Simulation summary

| Formula | Space group | System | Theory | Volume [Å³ per atom] | experimental value |
|---|---|---|---|---|---|
| LaPd2Sb2 | P4/nmm | - | DFT (PBE) | 23.3 | - |
| CaZnO2 | P-4m2 | - | optB88-vdW | 13.3 | - |
| CaPbTi2O6 | P4mm | at a pressure of 5 GPa | DFT (PBE) | 12.0 | - |
| HfTiO4 | I-4m2 | uniaxial [001] strain of +1% | DFT (PBEsol) | 12.6 | - |
| β-tin Ge | - | - | DFT (PBE) | 19.3 | Ge (Fd-3m): volume 22.64 Å³/atom (298 K, diffraction) |
| In2GeSiO7 | Cm | uniaxial [100] strain of -2% | PET-OMAD-S (machine-learned potential) | 12.4 | - |
| Ga3AlN4 | Amm2 | +2% uniaxial strain along [010] | r2SCAN meta-GGA | 11.3 | - |
| MgIn3 | Pm-3m | - | PET-OMAD-S (machine-learned potential) | 23.8 | - |
| Ta3Co8Al | C2/m | at a pressure of 4.5 GPa | PET-OMat-S (machine-learned potential) | 12.1 | - |
| ZnGeN2 | P3m1 | - | DFT (PBEsol) | 11.5 | ZnGeN2 (Pna21): volume 11.40 Å³/atom (diffraction) |
| LiSbO2 | P4mm | -0.8% uniaxial strain along [110] | rev-vdW-DF2 | 14.7 | - |
| α-SnO | - | - | r2SCAN+D3(BJ) | 17.2 | volume 17.46 Å³/atom (diffraction) |